Calculated properties

| compound | symmetry | case | functional | remark | result | observed |
|---|---|---|---|---|---|---|
| PtFe3 | #123 | - | DFT-PBE | - | electronic DOS in a window of about ±0.2 eV centered on the Fermi energy 0.904 states/eV per atom; spin polarisation in the vicinity of the Fermi level -59.56 %; highest spin moment of any atom 2.785 Bohr magnetons | PtFe3 (Pm-3m): ordered moment = 2.7 μB (for Fe) |
| Sn2Pb3Si3 | #156 | - | DFT-PBEsol | - | electronic DOS in a window of about ±0.2 eV centered on the Fermi energy 0.151 states/eV per atom | - |
| ZnB4Pb | #47 | - | DFT (LDA) | - | electronic DOS in a window of about ±0.2 eV centered on the Fermi energy 0.254 states/eV per atom | - |
| KCuNbN2 | P-4m2 | +1.6% biaxial strain in the (100) plane | PW91 | - | electronic DOS in a window of about ±0.2 eV centered on the Fermi energy 0.541 states/eV per atom | - |
| GST-124 | #166 | under uniaxial strain of +1% in the [1-100] direction | DFT (LDA) | doubtful | electronic DOS in a window of about ±0.2 eV centered on the Fermi energy 0.333 states/eV per atom | - |
| Os | P63/mmc | +2.25% biaxial strain in the (0001) plane, other dimensions held | DFT (LDA) | - | electronic DOS in a window of about ±0.2 eV centered on the Fermi energy 0.609 states/eV per atom; avg. Fermi velocity v_F 7.591 10⁵ m/s | - |
| V2CN | P4/mmm | -1.6% biaxial strain in the (110) plane | DFT (LDA) | - | electronic DOS in a window of about ±0.2 eV centered on the Fermi energy 0.592 states/eV per atom; avg. Fermi velocity v_F 4.952 10⁵ m/s; total energy per atom referenced to zero strain 11.35 meV/atom; mean in-plane normal stress in the tension-positive convention -14.59 GPa | - |
| La2RuBiO6 | #225 | - | DFT (LDA) | - | electronic DOS in a window of about ±0.2 eV centered on the Fermi energy 0.461 states/eV per atom; highest spin moment of any atom 0.480 Bohr magnetons | - |
| LiY2Pt | #225 | - | WC | - | electronic DOS in a window of about ±0.2 eV centered on the Fermi energy 0.773 states/eV per atom; avg. Fermi velocity v_F 3.163 10⁵ m/s | - |
| Ta2Si3C5 | R3m | - | DFT-PBE | - | electronic DOS in a window of about ±0.2 eV centered on the Fermi energy 0.455 states/eV per atom | - |
| B1 scandium monoantimonide | - | - | DFT-PBE | - | electronic DOS in a window of about ±0.2 eV centered on the Fermi energy 0.182 states/eV per atom; avg. Fermi velocity v_F 6.532 10⁵ m/s; G_H 36.19 GPa; VRH-averaged elastic modulus E 91.96 GPa; C11 153.8 GPa; C12 23.35 GPa | - |
| CoPtNi2Si4 | Pm | -1.2% biaxial strain in the (001) plane | rSCAN | - | electronic DOS in a window of about ±0.2 eV centered on the Fermi energy 0.260 states/eV per atom | - |
| SrIn2Si2 | #139 | in the unit cell of SrAg2Si2 | PBE+D3(BJ) | - | electronic DOS in a window of about ±0.2 eV centered on the Fermi energy 0.483 states/eV per atom | - |
| Ni6AlGe | #123 | - | DFT-PBE | - | electronic DOS in a window of about ±0.2 eV centered on the Fermi energy 0.828 states/eV per atom; spin polarisation in the vicinity of the Fermi level -39.81 %; highest spin moment of any atom 0.190 Bohr magnetons | - |
| NbMoAs4 | Cm | +2.4% uniaxial strain along [010] | DFT-PBE | - | electronic DOS in a window of about ±0.2 eV centered on the Fermi energy 0.502 states/eV per atom; total energy per atom referenced to zero strain 4.543 meV/atom; axial stress under uniaxial loading (tensile positive) 3.235 GPa | - |
| YRe2SiC | #63 | under uniaxial strain of +0.5% in the [001] direction | DFT (r2SCAN) | - | electronic DOS in a window of about ±0.2 eV centered on the Fermi energy 0.432 states/eV per atom; total energy per atom referenced to zero strain 0.307 meV/atom; axial stress under uniaxial loading (tensile positive) 1.160 GPa | - |
| GaAlO3 | #221 | - | DFT-PBE | - | electronic DOS in a window of about ±0.2 eV centered on the Fermi energy 0.419 states/eV per atom | - |
| CuPt-ordered In2SbAs | #160 | -1.2% isotropic strain within the (0001) plane | DFT-PBE | doubtful | electronic DOS in a window of about ±0.2 eV centered on the Fermi energy 0.028 states/eV per atom | - |
| Ca3PBi | #25 | - | PBE+D3(BJ) | - | electronic DOS in a window of about ±0.2 eV centered on the Fermi energy 0.360 states/eV per atom | - |
| InGaBi2 | #166 | - | DFT-PBE | - | electronic DOS in a window of about ±0.2 eV centered on the Fermi energy 0.637 states/eV per atom; avg. Fermi velocity v_F 9.038 10⁵ m/s | - |
| CaIn2 | #227 | - | SCAN | - | electronic DOS in a window of about ±0.2 eV centered on the Fermi energy 0.459 states/eV per atom | - |
| WMo3Ni4 | P-6m2 | - | DFT-PBE | - | electronic DOS in a window of about ±0.2 eV centered on the Fermi energy 1.013 states/eV per atom | - |
| Hf4ZrC4O | #160 | +1.6% strain along the [1-100] axis, no transverse cell relaxation | DFT-PBE | - | electronic DOS in a window of about ±0.2 eV centered on the Fermi energy 0.284 states/eV per atom; total energy per atom referenced to zero strain 4.320 meV/atom; axial stress under uniaxial loading (tensile positive) 6.856 GPa | - |
| Zr2TiN3 | #71 | - | DFT-PBE | - | electronic DOS in a window of about ±0.2 eV centered on the Fermi energy 0.411 states/eV per atom; direction-averaged Drude plasma frequency 7.474 eV; mean ρ_0 × λ over crystal directions 6.923 10⁻¹⁶ Ω m² | - |
| Hf3ZrN4 | #12 | - | rev-vdW-DF2 | - | electronic DOS in a window of about ±0.2 eV centered on the Fermi energy 0.297 states/eV per atom | - |
| TaSi2C3 | P3m1 | - | SCAN | - | electronic DOS in a window of about ±0.2 eV centered on the Fermi energy 0.351 states/eV per atom | - |
| SnSiGe2 | #160 | - | DFT (LDA) | - | electronic DOS in a window of about ±0.2 eV centered on the Fermi energy 0.068 states/eV per atom | - |
| Ru3Ir | #25 | - | DFT (LDA) | - | electronic DOS in a window of about ±0.2 eV centered on the Fermi energy 0.856 states/eV per atom | - |
| TaMnSi | P-62m | - | DFT-PBEsol | - | electronic DOS in a window of about ±0.2 eV centered on the Fermi energy 0.598 states/eV per atom; spin polarisation in the vicinity of the Fermi level 38.68 %; highest spin moment of any atom 0.644 Bohr magnetons | - |
| Sc2ZrNbAg4 | #25 | - | DFT-PBEsol | - | electronic DOS in a window of about ±0.2 eV centered on the Fermi energy 1.012 states/eV per atom | - |
| AuCuSn2 | #58 | -1.5% isotropic strain within the (100) plane | DFT-PBE | - | electronic DOS in a window of about ±0.2 eV centered on the Fermi energy 0.332 states/eV per atom; total energy per atom referenced to zero strain 4.445 meV/atom; mean in-plane normal stress in the tension-positive convention -2.127 GPa | - |
| Pt3NiAl4 | R3 | -0.5% biaxial strain in the (0001) plane | DFT-PBE | - | electronic DOS in a window of about ±0.2 eV centered on the Fermi energy 0.188 states/eV per atom | - |